Calculations on LiNiO2 (P-4m2) with PBEsol yield a D(E) averaged from about 0.2 eV below to about 0.2 eV above EF of 0.611 states/eV per atom, a spin polarization near the Fermi level of -34.05 % and a maximum atom-resolved spin moment of 0.385 Bohr magnetons.
Calculations on Sr2ZrRuO6 (C2/m, monoclinic) (ε_[100] = +3%, uniaxial) with MACE-MPA-0 (machine-learned potential) yield a cell volume per atom of 14 Å³ per atom.
Calculations on perovskite BaSnO3 with r2SCAN yield a CBM effective mass of 0.19 m₀. In experiments on BaSnO3 (cubic perovskite, Pm-3m), the electron mass is 0.19 m_e (film, 1.6e+19 carriers per cm³, at or below this carrier density).
With PET-OMAD-S (machine-learned potential), we obtain for HfN (P63/mmc, hexagonal) (under 15 GPa) a cell volume per atom of 11 Å³ per atom. Experimentally, HfN (Fm-3m) at ambient pressure has a volume of 11.53 Å³/atom (diffraction).
With CHGNet 0.3.0+D3(BJ) (machine-learned potential), we obtain for tetragonal SrZrO3 (I4/mcm) (+2.4% biaxial strain in the (001) plane) a cell volume per atom of 15 Å³ per atom. Measurements on unstrained SrZrO3 (Pnma) find a volume of 13.79 Å³/atom (diffraction).
Calculations on γ-CuI (F-43m) with rSCAN yield an elastic modulus C44 of 22.03 GPa, a VRH Poisson's ratio of 0.341, a longitudinal sound speed in the polycrystalline material of 3.329 km s⁻¹, a transverse acoustic velocity vT in polycrystalline form of 1.634 km s⁻¹ and a Debye temperature from elastic wave velocities of 180.5 K. When it is measured, the C44 is 18.2 GPa (sphalerite), the longitudinal speed of sound is 2.797 km/s (zincblende, single crystal, 300 K, Hill average of single-crystal constants, ultrasonic pulse) and the Debye temperature is 181 K (zincblende).
Calculations on PbBr2 (P42/mnm, tetragonal) (+1% equibiaxial strain in (001)) with PBEsol yield a perpendicular strain ε⊥ along the (001) normal of -1.273 %.
With WC, we obtain for LaZnSn (Ima2, orthorhombic) (remark: doubtful: it includes the strain energy of another functional's geometry) an enthalpy of formation of -0.6 eV per atom.
Calculations on NaLi3C2O6 (C2/m) (at 8 GPa) with PBE+D3 yield a hole eff. mass (directional harmonic avg.) of 2.002 m₀.
With SevenNet-l3i5 (machine-learned potential), we obtain for Sc2YN3 (I4/mmm, tetragonal) a shear modulus (VRH average) of 122.2 GPa, a Young's modulus (Voigt–Reuss–Hill average) of 296.6 GPa, an elastic modulus C11 of 337.1 GPa, an elastic modulus C12 of 84.18 GPa, an elastic modulus C13 of 94.10 GPa and an elastic modulus C33 of 332.8 GPa.
Calculations on Janus SnSSe (P3m1, trigonal) with PBE+D3(BJ) yield a length of lattice vector a of 3.748 Å, a unit cell dimension c of 5.899 Å, a density ρ of 5.315 g cm⁻³ and a mean distance to the closest neighbouring atom of 2.640 Å.
Calculations on NbOCl3 (P42/mnm, tetragonal) with PET-OMAD-S+D3(BJ) (machine-learned potential) yield a cell volume per atom of 21 Å³ per atom. In the lab, it shows a volume of 23.40 Å³/atom (diffraction).
With HSE06, we obtain for PX-phase PbTiO3 (+3% equibiaxial strain in (001)) a calculated smallest direct gap of 3.821 eV.
With PET-OMat-S+D3(BJ) (machine-learned potential), we obtain for MoSeTe (R3m, rhombohedral) (+2.4% equibiaxial strain in (0001)) a lowest optical phonon frequency at Γ (imaginary shown as negative) of 143.1 1/cm.
With r2SCAN+rVV10, we obtain for Ba2ZrTiO6 (Fm-3m, cubic) (Fm-3m starting geometry) (remark: doubtful: it includes the strain energy of another functional's geometry) an enthalpy of formation of -3.6 eV per atom.
With r2SCAN, we obtain for CuSnO3 (R32) a density ρ of 6.765 g cm⁻³, a mean distance to the closest neighbouring atom of 2.031 Å, a length of lattice vector a of 5.235 Å, a unit cell dimension c of 14.29 Å and an average nearest-neighbor distance at the 6-coordinate Cu site of 2.127 Å.